DFT results

According to GW (G0W0@PBEsol), Hf2SnO6 (space group P-3m1, No. 164) has a calculated smallest direct gap of 4.507 eV.
At the GGA-PBEsol level, ZrTiCo2As2 (space group P-4m2, No. 115) shows a hole mass (harmonic mean over directions) of 1.099 m_e, a shear modulus (Hill average) of 92.75 GPa, a Young's modulus (Hill average) of 236.1 GPa, an elastic constant C11 of 298.3 GPa and an elastic constant C12 of 112.5 GPa.
According to PBE+D3(BJ), ZrSn3S4Se4 (space group P3m1) has a lattice constant a of 3.724 Å, a lattice constant c of 23.75 Å, a density of 5.191 g/cm³, a mean distance to the nearest neighbour of 2.635 Å, a shortest distance from S to its first shell of neighbours of 2.595 Å and a longest distance from S to its first shell of neighbours of 2.602 Å.
At the GGA-PBE level, HfZr3O8 (space group Pm, No. 6) (+2.4% biaxial strain in the (001) plane) (remark: doubtful) shows an electron effective mass of 1.71 electron masses.
At the PBE+D3(BJ) level, MoVS3Se (space group P3m1, No. 156) (+0.75% uniaxial strain along [1-100]) shows a magnetic moment of 0.1 μB per atom.
When Cr3Se4 (C2/m) is measured, the ordered moment is 4 μB (for Cr, 4.2 K, Cr I site). At the GGA-PBE level, monoclinic Cr3Se4 shows a density of states within about 0.2 eV of the Fermi level of 0.329 states/eV per atom, a spin polarisation near the Fermi level of 78.37 % and a largest spin moment on one atom of 3.374 μB.
According to PET-OMat-S (machine-learned potential), TiTaNi3Al3 (space group R3m, No. 160) has a formation energy of -0.4 eV per atom.
At the GGA-PBE level, CaZn3O4 (space group R3m, No. 160) (-3.6% uniaxial strain along [11-20]) shows a calculated smallest direct gap of 1.107 eV.
According to GGA-PBE, RuSbAs (space group Pmn21, No. 31) (+1% biaxial strain in the (010) plane) has a volume of 20 Å³ per atom.
At the HSE06@PBE level, NaAu3S2 (space group Fd-3m, No. 227) shows a calculated smallest direct gap of 0.892 eV.
At the GGA-PBEsol level, Pt2GeSi (space group P21/m, No. 11) (-1.5% biaxial strain in the (010) plane) shows a longest distance from Si to its first shell of neighbours of 2.935 Å and a strain normal to the (010) plane of 1.880 %.
According to GGA-PBEsol, ScTaPd6 (space group P4/mmm) (+3% uniaxial strain along [001]) has an energy relative to the unstrained cell of 8.232 meV/atom and a uniaxial stress, positive in tension of 6.126 GPa.
At the PET-OMat-S (machine-learned potential) level, anti-NiAs-type niobium(III) nitride (+1% biaxial strain in the (0001) plane) shows an energy relative to the unstrained cell of 4.385 meV/atom and a mean in-plane stress, positive in tension of 6.319 GPa.
At the GGA-PBEsol level, Ca2Mg2HfScGe4 (space group Amm2) shows a density of states within about 0.2 eV of the Fermi level of 0.365 states/eV per atom.
According to GGA-PBEsol, MgPb2Se2Te (space group Imm2, No. 44) (+1.5% biaxial strain in the (010) plane) has a longest distance from Pb to its first shell of neighbours of 3.295 Å and a strain normal to the (010) plane of -0.333 %.
In the lab, unstrained BeSe (F-43m) shows an electronic permittivity of 6.1. According to GGA-PBEsol, zinc-blende BeSe (space group F-43m) (-1% uniaxial strain along [110]) has a lowest optical phonon at the zone centre (negative if imaginary) of 509.6 cm⁻¹, a mean electronic relative permittivity of 6.129 and a long-wavelength refractive index (mean over directions) of 2.476.